YNiBi (#119), neutral Ni-on-Bi antisite defect (Ni<sub>Bi</sub>), 24-atom supercell at +2% equibiaxial strain parallel to (001), pure elements as reservoirs / PET-OMat-S (machine-learned potential) / formation enthalpy: 2.88 eV
Hf<sub>3</sub>Pt<sub>2</sub>NiAl<sub>3</sub> (#157), neutral Pt-on-Hf antisite defect (Pt<sub>Hf</sub>), 27-atom supercell / HSE06 hybrid DFT / density of states N(E) averaged over approximately E<sub>F</sub> ± 0.4 eV: 0.347 states/eV per atom
Ca2N2S (C2/c) / DFT (PBEsol) / calculated energy band gap: 0.00 eV
Y<sub>2</sub>MnNi<sub>4</sub>P<sub>3</sub> (#115), neutral Ni-site vacancy (V<sub>Ni</sub>) (site 2 of 3), 40-atom supercell / HSE06 hybrid DFT / density of states N(E) averaged over approximately E<sub>F</sub> ± 0.4 eV: 0.323 states/eV per atom / degree of spin polarisation around E<sub>F</sub>: 3.58 % / net spin magnetic moment per cell: 19.23 Bohr magnetons / largest local spin magnetic moment μ<sub>spin</sub>: 4.034 Bohr magnetons
CaAgF<sub>4</sub> (#140) / MS0 (remark: doubtful: the average over energy may be far from the value at the Fermi level itself, and can even change the other way) / density of states N(E) averaged over approximately E<sub>F</sub> ± 0.4 eV: 0.444 states/eV per atom
KIBr<sub>2</sub> (#166), Cl at the Br position (Cl<sub>Br</sub>), 1 out of 14 / DD-r2SCANH / calculated largest spacing between adjacent energy levels near the Fermi level: 4.451 eV / calculated electronic gap between occupied and empty levels: 4.451 eV
OsFeP<sub>2</sub> (#26) / HSE06 hybrid DFT (remark: doubtful) / calculated energy band gap: 0.44 eV
La5Ga2 (C2/c) / PET-OMat-S (machine-learned potential) (remark: doubtful: it relaxed to a cell whose proportions differ from the given one's by over 8%) / formation enthalpy: -0.32 eV per atom
BaPdP (#187), neutral Pd-on-P antisite defect (Pd<sub>P</sub>), relative to the pure elements, supercell of 24 atoms / SevenNet-l3i5 (machine-learned potential) / formation enthalpy: 1.33 eV
Nb3GaC (Cmcm), Ti substituting for Nb (14-fold site), 1 in 18 / DFT (PBEsol) / substitution energy E<sub>sub</sub>: -0.33 eV
LaFe (#166) / HSEsol (remark: doubtful: the result may owe much to the strain of another method's geometry) / magnetic moment: 1.11 μB per atom
Ag<sub>4</sub>CuIn (11-20) (#156), 8.8 Å thick / DFT (PBEsol) / surface energy: 0.86 J/m^2
CaAu<sub>2</sub>GaAl (1 0 0) (#119), 8.3 Å thick / v2-sregTM / density of states N(E) averaged over approximately E<sub>F</sub> ± 0.2 eV: 0.564 states/eV per atom
PdBr<sub>3</sub> (#12), 2D sheet, thickness 1 layer / PBEsol+DMFT / maximum dynamically screened moment of a d shell in the paramagnetic state: 0.465 Bohr magnetons / largest instantaneous d-shell magnetic moment: 1.050 Bohr magnetons
CaHOAt (C2/m), Te substituting for At, 1 in 8 / HSE06 hybrid DFT / calculated largest spacing between adjacent energy levels near the Fermi level: 3.049 eV / calculated electronic gap between occupied and empty levels: 0.000 eV
Ni<sub>2</sub>B (#140) / HSE06 hybrid DFT / density of states N(E) averaged over approximately E<sub>F</sub> ± 0.4 eV: 0.364 states/eV per atom
Ge<sub>3</sub>S<sub>2</sub>I<sub>2</sub> (#12) / HSE06 hybrid DFT / calculated minimum direct energy gap: 1.379 eV / direction-averaged hole mass m<sub>h</sub> (harmonic mean): 0.177 m₀
NpH<sub>3</sub> (#164), Y at the Np position (Y<sub>Np</sub>), 1 out of 12 / optPBE-vdW / density of states N(E) averaged over approximately E<sub>F</sub> ± 0.4 eV: 0.823 states/eV per atom / degree of spin polarisation around E<sub>F</sub>: 9.70 % / net spin magnetic moment per cell: 4.041 Bohr magnetons / largest local spin magnetic moment μ<sub>spin</sub>: 3.561 Bohr magnetons
PtPdTeSe3 (Pc), (010) surface, 6.0 Å film / DFT (PBEsol) / surface energy: 0.62 J/m^2
LuScTaNbO<sub>8</sub> (#3) / DFT (PBEsol) / calculated energy band gap: 3.74 eV
La<sub>6</sub>NSe<sub>3</sub>S<sub>2</sub> (#12) / r2SCAN meta-GGA / density of states N(E) averaged over approximately E<sub>F</sub> ± 0.4 eV: 0.419 states/eV per atom
YScRhPd (#44) / HSE06 hybrid DFT / calculated energy band gap: 0.00 eV
Ti<sub>3</sub>Mn<sub>3</sub>Cr<sub>2</sub> (#166) / MACE-MPA-0 (machine-learned potential) / formation enthalpy: -0.15 eV per atom
zinc-blende AlN, Co at the Al position (Co<sub>Al</sub>), doped with 6.25% cobalt / r2SCAN meta-GGA / a-axis length: 4.376 Å / mean dopant–neighbour distance over the 4 closest atoms: 1.944 Å / volumetric strain based on volume per atom: 0.442 %
La<sub>2</sub>RuFeSi<sub>4</sub> (#38), neutral Fe-on-Si antisite defect (Fe<sub>Si</sub>) (site 2 of 4), relative to the pure elements, supercell of 32 atoms / HSE06 hybrid DFT (remark: doubtful: it includes the strain energy of another functional's geometry) / formation enthalpy: 0.17 eV
ordered Cd<sub>0.25</sub>Hg<sub>0.125</sub>Zn<sub>0.625</sub>S (#1), neutral Zn-site vacancy (V<sub>Zn</sub>) (site 4 of 5), relative to the pure elements, supercell of 32 atoms / DFT (PBEsol) / formation enthalpy: 3.96 eV
ordered Sn<sub>0.5</sub>Ge<sub>0.5</sub> (#4) / r2SCAN meta-GGA / calculated minimum direct energy gap: 0.359 eV
SrBi2Al2O7 (R32), Si substituting for Al, 1 in 8 / M05-2X / calculated largest spacing between adjacent energy levels near the Fermi level: 4.605 eV / largest local spin magnetic moment μ<sub>spin</sub>: 0.123 Bohr magnetons
Ni<sub>3</sub>AgCo<sub>2</sub>Sn<sub>2</sub> (#6) / HSE06 hybrid DFT / density of states N(E) averaged over approximately E<sub>F</sub> ± 0.4 eV: 0.317 states/eV per atom / degree of spin polarisation around E<sub>F</sub>: -7.87 % / largest local spin magnetic moment μ<sub>spin</sub>: 1.924 Bohr magnetons
Rb2ZrCl6 (I4/m) / DFT (PBEsol) / cell volume per atom: 28.9 Å³ per atom; vs measured: Rb2ZrCl6 (Fm-3m): volume = 29.29 Å³/atom (diffraction)
ordered Mg<sub>0.25</sub>Hg<sub>0.75</sub>Se<sub>0.25</sub>Te<sub>0.75</sub> (#160) / r2SCAN meta-GGA / formation enthalpy: -0.41 eV per atom
Co<sub>2</sub>PtNi<sub>2</sub>Al<sub>3</sub> (#65) / r2SCAN meta-GGA / a-axis length: 8.194 Å / lattice parameter b: 8.238 Å / c-axis length: 2.819 Å